Computed values

Crystal; Space group; Case; experimental value; Theory; Remark; Result
GePbPt10; No. 47; -; -; HISS; -; calculated band gap E_g 0.00 eV
X2-Y2SiO5; C2/c; -2% biaxial strain in the (001) plane; -; r²SCAN; -; "strain energy 8.318 meV/atom; average in-plane stress (tensile positive) -4.728 GPa"
AlFe2Re; No. 216; constrained to the MnFe2Al lattice; -; r²SCAN; -; "⟨d_NN⟩ 2.536 angstrom; average distance from the Re site to its 8 nearest neighbors 2.536 angstrom"
Fe4Si4U; No. 87; -; -; HSE06; not the ground state; calculated band gap E_g 0.00 eV
As2CaCu4; No. 136; -; -; r²SCAN; -; enthalpy of formation -0.43 eV/atom
Ta2W5; No. 166; -; -; RPA@r2SCAN; -; enthalpy of formation -0.09 eV/atom
ordered GaTe0.5Se0.5; No. 186; (0001) plane strained biaxially by -1.6%; -; PET-OMat-S+D3(BJ) (machine-learned potential); -; lowest zone-centre optic mode frequency (negative when imaginary) 17.63 cm-1
In4NPBi2; P3m1; at 8 GPa; -; PBEsol; -; mean atomic volume 22.2 Å3/atom
BeHgMgSe3; No. 8; -; -; MACE-MPA-0 (machine-learned potential); -; "polycrystalline shear modulus in the Voigt-Reuss-Hill approximation 22.62 GPa; Young's modulus (Voigt–Reuss–Hill average) 59.46 GPa; ν (Hill average) 0.315; isotropic aggregate V_P 3.965 km/s; transverse elastic wave velocity in the polycrystal 2.062 km/s; Debye temperature (elastic) 236.6 K"
Ti2GeAs3; P-4m2; -; -; PBEsol; -; electronic DOS in a window of about ±0.2 eV centered on the Fermi energy 0.346 states/eV per atom
Ag3La4Pd; No. 25; (001) plane strained biaxially by +1.5%; -; r²SCAN; -; "electronic DOS in a window of about ±0.2 eV centered on the Fermi energy 0.906 states/eV per atom; strain energy 1.445 meV/atom; average in-plane stress (tensile positive) 0.667 GPa"
Br6CsOs; No. 166; under 1 GPa; -; LDA; -; max. atomic spin moment m_s 1.420 μ_B
Cl6ISb; No. 113; -; -; SevenNet-l3i5+D3(BJ) (machine-learned potential); -; enthalpy of formation -0.65 eV/atom
C15H7Cl2N4O2; P21/c; at 2 GPa; -; r2SCAN+D4; -; effective mass of electrons 0.74 m_e
VCoSi; R-3m; -; -; LDA; -; enthalpy of formation -0.27 eV/atom
O1-NiO2; P-3m1; -3% uniaxial strain along [0001]; -; LAK; -; effective mass of electrons 0.84 m_e
cubic spinel zinc gallate; -; (001) plane strained biaxially by +1.5%; -; HSE06; -; "calculated minimum direct band gap 4.401 eV; strain energy 3.166 meV/atom; average in-plane stress (tensile positive) 3.412 GPa"
Cd3Mg2Se4Te; No. 160; -; -; HISS+SOC; -; mean atomic volume 28.8 Å3/atom
IrMn4Ta5; No. 123; -; -; HSE06; -; electronic DOS in a window of about ±0.2 eV centered on the Fermi energy 0.380 states/eV per atom
Sr2Cr2O5; Pmmm; -; -; r²SCAN; -; calculated band gap E_g 0.00 eV
NiAs-type niobium monosulfide; -; -; -; BLYP; -; calculated band gap E_g 0.00 eV
Pb2CoTeO6; R-3; +1.2% uniaxial strain along [0001]; -; HSE06; -; calculated band gap E_g 3.45 eV
AlAu5P; No. 123; -; -; PBEsol; -; lowest zone-centre optic mode frequency (negative when imaginary) 38.89 cm-1
Mn4FeRu3Ni4Ga4; P-43m; +0.75% uniaxial strain along [111]; -; HSE06; -; net magnetic moment μ 1.23 μB/atom
MgSb2O6; P-31m; -; -; HSE06; doubtful; directional harmonic mean hole mass ⟨1/m_h*⟩⁻¹ 3.104 m_e
Mn5C3; I4/mcm; -; -; MACE-MPA-0 (machine-learned potential); doubtful: it relaxed to a cell whose proportions differ from the given one's by over 8%; "second-order elastic constant C44 114.9 GPa; ν (Hill average) 0.357; isotropic aggregate V_P 7.226 km/s; transverse elastic wave velocity in the polycrystal 3.404 km/s; Debye temperature (elastic) 570.6 K"
cubic potassium niobate; -; -; KNbO3 (P4mm): volume 12.98 Å³/atom (diffraction); HSE06; -; mean atomic volume 12.6 Å3/atom
Ti2Fe2Rh2GaAl; P-4m2; +4.5% shear strain between [100] and [001]; -; HISS; -; "calculated minimum direct band gap 1.370 eV; strain energy 14.02 meV/atom; shear stress τ 7.921 GPa"
Ag2CdSSe3Si; No. 8; -; -; M06; -; calculated band gap E_g 2.08 eV
Ag2ZnGeSSe3; Cm; -; -; r²SCAN; -; directional harmonic mean hole mass ⟨1/m_h*⟩⁻¹ 0.192 m_e
Cr2Ge2Sc; No. 139; (001) plane strained biaxially by -0.5%; -; SOGGA; -; mean atomic volume 15.4 Å3/atom
AsIn2PS6; No. 47; -; -; r²SCAN; -; "directional harmonic mean hole mass ⟨1/m_h*⟩⁻¹ 0.931 m_e; E − E(Imm2 ordering) 0.319 meV/atom"